DFT results

DFT (PBEsol) predicts that HoAuSn (space group F-43m) (+3% biaxial strain in the (001) plane) has a mass density of 10.40 g/cm3, a mean nearest-neighbour distance of 2.923 Å, a smallest first-neighbour distance of tin of 2.923 Å, a maximum first-shell bond length around tin of 2.923 Å and a strain component in the direction normal to (001) of -2.502 %. DFT (PBEsol) predicts that ordered Mg0.75Zn0.25O (space group C2/c) has a mass density of 4.451 g/cm3, a mean nearest-neighbour distance of 2.104 Å, a lattice parameter a of 10.34 Å, a lattice parameter b of 5.977 Å, a c lattice constant of 5.180 Å and a β angle of the conventional unit cell of 109.5 degrees. r2SCAN+D3(BJ) gives Sn2SSe3 (space group P3m1) a mass density of 5.747 g/cm3, a mean nearest-neighbour distance of 2.724 Å, a lattice parameter a of 3.732 Å, a c lattice constant of 12.13 Å and a ⟨d⟩ from the Sn site to its 6 NNs of 2.732 Å. DFT (PBEsol) predicts that CrMoN2 (space group P-3m1) (P-3m1 order with 25% unlike pairs) (remark: doubtful: the cells may differ in a second way, such as a distortion that only some of them made, so their differences needn't come from the stated change) has a mass density of 8.238 g/cm3 and a mean nearest-neighbour distance of 2.053 Å. DFT (PBEsol) gives dhcp Fe (space group P63/mmc) (remark: doubtful) a mass density of 9.428 g/cm3, a mean nearest-neighbour distance of 2.394 Å, a lattice parameter a of 2.416 Å, a c lattice constant of 7.780 Å and a ⟨d⟩ from the Fe site to its 12 NNs of 2.405 Å. Experimentally, Fe (bcc, Im-3m) has a density of 7.88 g/cm³ (298 K). DFT (PBE) gives cesium lithium indium chloride (Cs2LiInCl6) (space group Fm-3m) a mass density of 3.453 g/cm3, a mean nearest-neighbour distance of 2.806 Å, a lattice parameter a of 10.49 Å and a ⟨d⟩ from the In site to its 6 NNs of 2.566 Å. DFT (PBEsol) gives TlAgGe2O6 (space group R-3) a mass density of 6.535 g/cm3, a mean nearest-neighbour distance of 2.019 Å, a lattice parameter a of 5.240 Å, a c lattice constant of 17.74 Å and a ⟨d⟩ from the Tl site to its 6 NNs of 2.244 Å. DFT (PBEsol) gives magnesium lanthanum lutetium germanide (MgLaLuGe2) (space group Cmmm) a mass density of 7.036 g/cm3, a mean nearest-neighbour distance of 2.783 Å, a lattice parameter a of 10.10 Å, a lattice parameter b of 10.51 Å, a c lattice constant of 4.298 Å and a ⟨d⟩ from the La site to its 15 NNs of 3.410 Å. DFT (PBE) predicts that PtNi3Si4 (space group Pm) has a mass density of 7.697 g/cm3, a mean nearest-neighbour distance of 2.322 Å, a lattice parameter a of 5.286 Å, a lattice parameter b of 3.425 Å, a c lattice constant of 5.762 Å and a β angle of the conventional unit cell of 90.21 degrees. DFT (PBEsol) predicts that Mg3SnZn2O6 (space group Cm) has a mass density of 4.493 g/cm3, a mean nearest-neighbour distance of 1.990 Å, a lattice parameter a of 17.42 Å, a lattice parameter b of 3.323 Å, a c lattice constant of 5.345 Å and a β angle of the conventional unit cell of 91.83 degrees. DFT (r2SCAN) predicts that B2 HgLa (-1.5% biaxial strain parallel to (001)) has a mass density of 9.576 g/cm3, a mean nearest-neighbour distance of 3.370 Å, a smallest first-neighbour distance of lanthanum of 3.370 Å, a maximum first-shell bond length around lanthanum of 3.370 Å and a strain component in the direction normal to (001) of 2.183 %. DFT (r2SCAN) gives C15 Bi2K a mass density of 6.988 g/cm3, a mean nearest-neighbour distance of 3.568 Å, a lattice parameter a of 9.542 Å and a ⟨d⟩ from the K site to its 16 NNs of 4.000 Å. Measurements on it find a = 9.519 Å (cubic). DFT (PBE) predicts that Li4Au2AlPb intermetallic (space group R3m) has a mass density of 8.034 g/cm3, a mean nearest-neighbour distance of 2.688 Å, a lattice parameter a of 4.525 Å, a c lattice constant of 22.93 Å and a ⟨d⟩ from the Al site to its 8 NNs of 2.724 Å. DFT (PBE) predicts that Ge (space group Fm-3m) has a mass density of 6.121 g/cm3, a mean nearest-neighbour distance of 3.032 Å, a lattice parameter a of 4.287 Å and a ⟨d⟩ from the Ge site to its 12 NNs of 3.032 Å. Experiment gives Ge (Fd-3m) a density of 5.323 g/cm³ (at STP). DFT (PBEsol) gives ordered Hf0.5Zr0.5 (space group P-6m2) a mass density of 10.18 g/cm3, a mean nearest-neighbour distance of 3.120 Å, a lattice parameter a of 3.171 Å, a c lattice constant of 5.052 Å and a ⟨d⟩ from the Zr site to its 12 NNs of 3.145 Å. DFT (PBEsol) predicts that lithium manganese antimonide (LiMnSb2) (space group P4/nmm) has a mass density of 6.004 g/cm3, a mean nearest-neighbour distance of 2.812 Å, a lattice parameter a of 4.167 Å, a c lattice constant of 9.728 Å and a ⟨d⟩ from the Li site to its 12 NNs of 3.143 Å. DFT (PBE) predicts that NaLiSbNbS6 (space group R3) has a mass density of 2.850 g/cm3, a mean nearest-neighbour distance of 2.486 Å, a lattice parameter a of 6.367 Å, a c lattice constant of 21.76 Å and a ⟨d⟩ from the Sb site to its 3 NNs of 2.469 Å. DFT (PBEsol) gives Fe2RuNi (space group P2/m) a mass density of 9.849 g/cm3, a mean nearest-neighbour distance of 2.523 Å, a lattice parameter a of 4.384 Å, a lattice parameter b of 2.523 Å, a c lattice constant of 4.395 Å and a β angle of the conventional unit cell of 109.7 degrees. rev-vdW-DF2 gives Sc2Ge3S6 (space group R3m) a mass density of 3.590 g/cm3, a mean nearest-neighbour distance of 2.497 Å, a lattice parameter a of 3.638 Å, a c lattice constant of 60.54 Å and an average S-site bond length (first coordination sphere) of 2.534 Å. DFT (PBEsol) gives La3Sn7 intermetallic (space group Cmmm) a mass density of 7.561 g/cm3, a mean nearest-neighbour distance of 3.223 Å, a lattice parameter a of 4.571 Å, a lattice parameter b of 25.72 Å, a c lattice constant of 4.661 Å and an average Sn-site bond length (first coordination sphere) of 3.292 Å. Measurements on it find a = 4.592, b = 26.19, c = 4.681 Å (293 K, diffraction, on the paper's own axes). DFT-LDA gives HfSi (space group Cmmm) a mass density of 10.34 g/cm3, a mean nearest-neighbour distance of 2.703 Å, a lattice parameter a of 3.828 Å, a lattice parameter b of 4.540 Å, a c lattice constant of 3.818 Å and a ⟨d⟩ from the Hf site to its 12 NNs of 2.879 Å. Measurements on HfSi (FeB type, Pnma) find a density of 10.27 g/cm³. DFT (PBEsol) gives iridium nickel silicide (IrNi3Si8) (space group Cmmm) a mass density of 6.032 g/cm3, a mean nearest-neighbour distance of 2.347 Å, a lattice parameter a of 7.748 Å, a lattice parameter b of 10.86 Å, a c lattice constant of 3.882 Å and a ⟨d⟩ from the Ir site to its 8 NNs of 2.418 Å. DFT (PBEsol) predicts that Re5Ni (space group Cmmm) (at 7.5 GPa) has a mass density of 20.11 g/cm3, a mean nearest-neighbour distance of 2.645 Å and a ⟨d⟩ from the Re site to its 14 NNs of 2.836 Å. DFT (PBEsol) gives PdPb2Zn (space group Pmm2) a mass density of 10.80 g/cm3, a mean nearest-neighbour distance of 2.741 Å, a lattice parameter a of 3.477 Å, a lattice parameter b of 4.240 Å, a c lattice constant of 6.116 Å and a ⟨d⟩ from the Pb site to its 12 NNs of 3.295 Å.